Simulation summary

Cu3Au-type MnPt$_{3}$ | LDA | net spin moment 1.02 μB per atom; vs experimental value: saturation moment per atom = 1.01 μB (Cu3Au type, 0 K, ordered state)
NaCoFeF$_{6}$ (P4$_{2}$nm, #102) | r2SCAN | net spin moment 0.22 μB per atom
Rh$_{4}$CoAl$_{3}$ (P3m1, #156) | LDA (VWN) | net spin moment 0.12 μB per atom
PtCoAl$_{2}$ (Fm$\bar{3}$m, #225) | r2SCAN | net spin moment 0.32 μB per atom
BaCo$_{3}$Mn$_{4}$O$_{12}$ (Im$\bar{3}$, #204) | PBE+U | net spin moment 1.05 μB per atom
FeCoCdPb (P4mm, #99) | PBEsol | net spin moment 0.86 μB per atom
CoFe (R$\bar{3}$m, #166) | r2SCAN+rVV10 | net spin moment 2.30 μB per atom; vs experimental value: Fe0.5Co0.5 (Pm-3m): saturation moment per atom = 2.42 μB (magnetization)
Ca$_{3}$CoCrO$_{6}$ (R$\bar{3}$c, #167) | r2SCAN | net spin moment 0.09 μB per atom
NbVO$_{4}$ (Cmmm, #65), ε = +2.25% along [001], all other strain components zero | HSE06 | net spin moment 0.33 μB per atom
MnGeO$_{4}$ (Cmmm, #65), lattice fixed to that of MnSnO$_{4}$ | LDA | net spin moment 0.50 μB per atom
NiMn (P4/mmm), -0.75% uniaxial strain along [001] | PBEsol | net spin moment 0.00 μB per atom
Ba$_{2}$ZrMnO$_{6}$ (Fm$\bar{3}$m, #225) | r2SCAN | net spin moment 0.00 μB per atom
Ag$_{2}$NiO$_{2}$F (P$\bar{3}$m1, #164) | PBE+U | net spin moment 0.17 μB per atom
cubic Mn$_{3}$Ga (Fm$\bar{3}$m, #225), +4.5% uniaxial strain parallel to [110] | LDA | net spin moment 0.02 μB per atom; vs experimental value: Mn3Ga (cubic D0_3, Fm-3m): saturation moment per atom = 0.133 μB (film, 300 K, on V-buffered MgO, possible atomic disorder)
Ti$_{2}$CoAl (P4/mmm, #123) | PBEsol | net spin moment 0.09 μB per atom
Fe$_{4}$Pt (R$\bar{3}$m, #166) | r2SCAN | net spin moment 2.42 μB per atom
Rb4MoS4 (P-43m) | LDA | net spin moment 0.23 μB per atom
nickel (Fm$\bar{3}$m, #225) | PBE | net spin moment 0.62 μB per atom; vs experimental value: saturation moment per atom = 0.606 μB (fcc, 0 K)
TiMn2NbO8 (Cmmm), on the lattice of TiV2NbO8 | PBEsol | net spin moment 0.53 μB per atom
orthorhombic ordered K₀.₅Rb₁.₅NiO₂ (Amm2), -2.4% biaxial strain in the (001) plane | HSE06 | net spin moment 0.40 μB per atom
MoVS$_{3}$Te, two-dimensional crystal, -2.4% equibiaxial in-plane strain | PBEsol | net spin moment 0.00 μB per atom
ordered VS$_{1.5}$Se$_{0.5}$, two-dimensional crystal | PBEsol | net spin moment 0.27 μB per atom
CsCl-type MnRh, +2% (001) biaxial strain | PBEsol | net spin moment 2.03 μB per atom
CaMn$_{2}$PAs (I4mm, #107) | TPSS | net spin moment 0.66 μB per atom
FeNiP (Pm, #6), -2% (010) biaxial strain | PBE | net spin moment 0.36 μB per atom
murdochite-type Ni6MnO8 (Fm-3m) | PBE (remark: not the ground state) | net spin moment 0.91 μB per atom
cubic calcium ruthenium trioxide | PBE | net spin moment 0.40 μB per atom
NaLiCr$_{2}$F$_{8}$ (Immm, #71), +0.8% (100) biaxial strain | revPBE | net spin moment 0.50 μB per atom
MnSbS$_{3}$ (R$\bar{3}$, #148) | rVV10 | net spin moment 0.00 μB per atom
cubic perovskite PbVO$_{3}$ | PBE | net spin moment 0.13 μB per atom
CuV$_{2}$O$_{4}$ (P$\bar{1}$, #2) | r2SCAN | net spin moment 0.43 μB per atom
barium iron tantalate (P4/mmm, #123), +2.4% uniaxial strain parallel to [100] | PBE (remark: not the ground state) | net spin moment 0.43 μB per atom